Calculated properties

revPBE run on LiMg4As3 (P-6m2) finished: cell volume per atom = 23 Å³/atom
GFN1-xTB (tight binding) run on Ti4HfCN4 (R3m), -1.5% biaxial strain parallel to (0001) finished: strain energy per atom = 5.909 meV/atom, mean in-plane stress σ_∥ (positive = tensile) = -7.146 GPa
DFT (PBE) run on Heusler Ni2MnSn (Fm-3m) finished: cell volume per atom = 14 Å³/atom; vs measured: volume 13.91 Å³/atom (diffraction)
WC run on ScInAlN3 (C2/m) finished: conduction-band effective mass = 0.72 mₑ
PBE+D3(BJ) run on W3MoS8 (Imm2) finished: d_max from Mo to its first coordination shell = 2.406 Å
DFT (PBE) run on Zr3TiN4 (P4/mmm), -0.75% biaxial strain parallel to (001) finished: unit cell dimension a = 3.180 Å, c-axis length = 9.066 Å, calculated density = 6.839 g/cm3, average nearest-neighbor distance = 2.208 Å, shortest N–X distance (X in the first shell) = 2.189 Å, d_max from N to its first coordination shell = 2.344 Å
PET-OMat-S (machine-learned potential) run on TiTaC2 (Imma) finished: configurational energy (R-3m ordering taken as zero) = -2.153 meV/atom
GW (G0W0 from PBE) run on 2H-tin disulfide, -0.5% biaxial strain parallel to (0001) finished: computed energy gap = 2.1 eV; vs measured: unstrained SnS2 (hexagonal, P-3m1): band gap 2.3 eV
DFT (PBE) run on Pt2Ga3Sn (R3m) finished: electronic density of states near the Fermi level (within about 0.2 eV) = 0.388 states/eV per atom
DFT (PBEsol) run on Li4NiPdAs4 (C2/m) finished: unit cell dimension a = 12.58 Å, unit-cell parameter b = 5.364 Å, c-axis length = 5.051 Å, calculated density = 4.799 g/cm3, average nearest-neighbor distance = 2.516 Å, conventional-cell β = 91.02 degrees
DFT (PBEsol) run on WMoN2 (P-3m1), +1.2% biaxial strain parallel to (0001) finished: electronic density of states near the Fermi level (within about 0.2 eV) = 0.436 states/eV per atom, ⟨v_F⟩ = 7.327 10⁵ m/s, strain energy per atom = 5.803 meV/atom, mean in-plane stress σ_∥ (positive = tensile) = 8.103 GPa
SevenNet-0 (machine-learned potential) run on LuScO3 (lutetium scandate) (Pnma) finished: cell volume per atom = 12 Å³/atom
DFT (r2SCAN) run on In2AlSb2As (Imm2), in the In2GaSb2As lattice finished: computed minimum direct energy gap = 0.429 eV
LDA (VWN) run on WB4 (tungsten tetraboride) (Immm), -1.5% biaxial strain parallel to (001) finished: electronic density of states near the Fermi level (within about 0.2 eV) = 0.086 states/eV per atom
DFT (PBEsol) run on Ba3Sr3Ge2S2 (P-4m2) finished: cell volume per atom = 37 Å³/atom
PET-OMat-S (machine-learned potential) run on TiVSi4 (Amm2), -2.4% biaxial strain in the (010) plane finished: cell volume per atom = 13 Å³/atom